compound  space group  system  functional  remark  result  expt.
ordered AlSb<sub>0.25</sub>As<sub>0.75</sub>  P2<sub>1</sub>  -  AM05  doubtful: it includes the strain energy of another functional's geometry  formation energy -0.20 eV per atom  -
Sn<sub>4</sub>SSe<sub>2</sub>Te  P4mm  -  r2SCAN meta-GGA  without LO-TO splitting  highest zone-center phonon frequency 218 cm⁻¹  -
Ag3Si  Cmmm  -  r2SCAN meta-GGA  -  formation energy 0.25 eV per atom  -
Pd<sub>3</sub>TeS<sub>2</sub>Se<sub>3</sub>  P3m1  -  r²SCAN+D3(BJ)  -  volume 19.5 Å³ per atom  -
La<sub>3</sub>YLu<sub>2</sub>Se<sub>3</sub>S<sub>3</sub>  Cm  -  r2SCAN meta-GGA  -  mean distance from Y to its 6 nearest neighbours 2.817 Å; mean distance from Lu to its 6 nearest neighbours 2.766 Å  -
Zr<sub>3</sub>S<sub>4</sub>Te<sub>2</sub>  P3m1  -3% biaxial strain in the (0001) plane, other dimensions held  rVV10  -  computed band gap 0.00 eV  -
CuCa2B  R3m  -  rev-vdW-DF2  -  computed band gap 0.00 eV  -
SrPdBr<sub>6</sub>  R-3m  -  PET-MAD-S 1.6+D3(BJ) (machine-learned potential)  doubtful: it relaxed to a cell whose proportions differ from the given one's by over 8%  formation energy -1.25 eV per atom  -
B<sub>2</sub>CSe  I-42d  -  RPA@r²SCAN  -  formation energy -0.03 eV per atom  -
BaSrO4  Cmmm  -1% biaxial strain in the (100) plane  r2SCAN meta-GGA  -  energy relative to the unstrained cell 1.743 meV/atom; mean in-plane stress, positive in tension -1.837 GPa  -
AuAgCl<sub>6</sub>  R-3  -0.5% biaxial strain in the (0001) plane  PBEsol+D3(BJ)-ATM  without LO-TO splitting  highest zone-center phonon frequency 315 cm⁻¹  -
Cu2Ga2Se3S  C2  -  GW (G0W0 from HSE06)  -  computed band gap 1.52 eV  CuGaS0.5Se1.5 (alloy, I-42d): band gap = 1.87 eV (experimental value quoted from Samanta)
K2AgIrCl6  P-3m1  uniaxial [1-100] strain of +1%, laterally clamped  r2SCAN meta-GGA  -  energy relative to the unstrained cell 0.241 meV/atom; uniaxial stress, positive in tension 0.268 GPa  -
ZnSiN2  R3m  +2.25% shear strain between [1-100] and [0001]  r2SCAN meta-GGA  -  energy relative to the unstrained cell 1.347 meV/atom; shear stress 1.777 GPa  -
La<sub>2</sub>CuAu  Amm2  -  DFT (PBEsol)  -  formation energy -0.44 eV per atom  -
ZnGa<sub>2</sub>GeO<sub>6</sub>  P-3m1  -  DFT-LDA  -  bulk modulus 102 GPa  -
Li<sub>5</sub>HF<sub>4</sub>  R-3m  -  TASK  -  hole mass (harmonic mean over directions) 1.787 m_e  -
hexagonal perovskite Ba<sub>5</sub>Ta<sub>4</sub>O<sub>15</sub>  -  -0.8% uniaxial strain along [1-100]  DFT (PBEsol)  -  computed band gap 3.11 eV  unstrained Ba5Ta4O15 (layered perovskite type, P-3m1): band gap = 3.9 eV (powder)
MnTe2  P-3m1  -  DFT-LDA  doubtful; without LO-TO splitting  highest zone-center phonon frequency 256 cm⁻¹  MnTe2 (Pa-3): highest zone-centre phonon = 183 cm⁻¹ (single crystal, polarised Raman scattering)
LuNbO<sub>4</sub>  I4<sub>1</sub>/amd  at 6 GPa  DFT-LDA  -  volume 12.9 Å³ per atom  -
TaTi<sub>3</sub>Si<sub>2</sub>Ge<sub>2</sub>  Pm  -  DFT (PBEsol)  -  lowest optical phonon at the zone centre (negative if imaginary) 109.0 cm⁻¹; electron-phonon coupling constant λ 0.360; electrons' mean free path at 300 K 5.440 nm  -
LaZrTaO6  P42nm  -  DFT (PBEsol)  without LO-TO splitting  highest zone-center phonon frequency 799 cm⁻¹  -
ZnO  -  -  SevenNet-0+D3(BJ) (machine-learned potential)  -  volume 12.2 Å³ per atom  volume = 11.80 Å³/atom (diffraction)
YPt2B2C  I4/mmm  -  AM05+SOC  doubtful: it includes the strain energy of another functional's geometry  formation energy -0.61 eV per atom  -